Computed values

[DFT-HSE06] AuZrP2 in P4/nmm: calculated energy gap = 0.0 eV
[DFT-HSE06] MoZn₄Cd₂ in No. 139: atomic volume = 18 Å3/atom
[DFT-r2SCAN] Hg₃Ga₃Se₄Te₂, two-dimensional (2D) nanosheet: mean NN distance = 2.525 Å, out-of-plane distance between the outermost atoms = 6.299 Å, a = 3.854 Å, lattice parameter b = 21.58 Å, average distance from the Hg site to its 4 nearest neighbors = 2.904 Å
[WC] LiSiNO in No. 59: calculated minimum direct band gap = 4.037 eV
[MACE-MPA-0 (machine-learned potential)] La2FeRu2Ni in C2/m: lowest Γ-point phonon frequency excluding acoustic modes (imaginary reported as negative) = 77.89 cm⁻¹
[PET-OMat-S (machine-learned potential)] NaCl-type mercury selenide, at 6 gigapascals: atomic volume = 22 Å3/atom; vs observed: HgSe (F-43m) at ambient pressure: volume = 28.07 Å³/atom (diffraction)
[mBJ] ilmenite-type zinc metatitanate, (0001) biaxial strain, ε = +2% (remark: doubtful): reciprocal of the direction-averaged inverse hole effective mass = 1.950 m0
[GFN1-xTB (tight binding)] NiPtIr₁₂ in No. 2: atomic volume = 15 Å3/atom
[DFT-r2SCAN] Sc₃Pt₂Ga in No. 71, under biaxial strain of +1% in the (010) plane, other dimensions fixed: DOS near EF (about ±0.2 eV) = 0.496 states/eV per atom, E(ε) − E(0) = 2.720 meV per atom, average in-plane stress (σxx + σyy)/2 (tensile > 0) = 2.473 GPa
[DFT-PBEsol] In₂Ga₂AsSb₃ in No. 99: DOS near EF (about ±0.2 eV) = 0.578 states/eV per atom
[mBEEF] Er₂CCl₂ in No. 164: calculated energy gap = 0.0 eV
[DFT-PBEsol] Cu₂Ag in No. 12: enthalpy of formation = 0.1 eV per atom